First-principles data

Compound & Symmetry & System & Theory & Remark & Volume per atom [Å^3/atom] & experiment \\
\hline
cubic ScAgCuSi & F-43m, no. 216 & - & HSEsol & - & 15 & - \\
beta1-Cu$_{3}$Al & Fm-3m, no. 225 & -1% biaxial strain in the (111) plane & LDA & - & 11 & - \\
Ir6Cu3MgZn2 & Cmm2 & - & HSE06 & - & 14 & - \\
monoclinic Cu$_{4}$SnPbTe$_{6}$ & Cm, no. 8 & - & PET-OMat-S (machine-learned potential) & - & 30 & - \\
rock-salt InN & Fm-3m, no. 225 & - & SevenNet-l3i5 (machine-learned potential) & - & 13 & InN (P63mc): volume = 15.39 Å³/atom (diffraction) \\
tetragonal CoNiTe$_{2}$O$_{2}$ & P4mm, no. 99 & +1.2% biaxial strain in the (001) plane & PBEsol & - & 17 & - \\
LaAlTa2O8 & Imm2 & - & PET-OMat-S (machine-learned potential) & - & 13 & - \\
hexagonal SrGa$_{2}$ & P6/mmm, no. 191 & - & OFR2 & - & 25 & - \\
monoclinic Cu$_{2}$ZrSe$_{3}$ & C2/m, no. 12 & - & PBEsol & - & 20 & - \\
rhombohedral BaTiO3 & R3m & - & PBEsol+U & doubtful & 13 & volume = 12.84 Å³/atom (diffraction) \\
monoclinic CoTe$_{5}$ & P2/m, no. 10 & at 3 GPa & PET-OMat-S (machine-learned potential) & - & 27 & - \\
SrRuIrAs2 & I-4m2 & - & LDA & - & 19 & - \\
cubic MgTiIrRh & F-43m, no. 216 & - & r2SCAN & - & 15 & - \\
cubic ScPdAuZn & F-43m, no. 216 & - & HSE06 & - & 17 & - \\
cubic Mg$_{2}$SiO$_{4}$ & Fd-3m, no. 227 & - & SCAN & - & 9 & volume = 9.36 Å³/atom (diffraction) \\
HfVB2 & Amm2 & - & PBEsol & - & 11 & - \\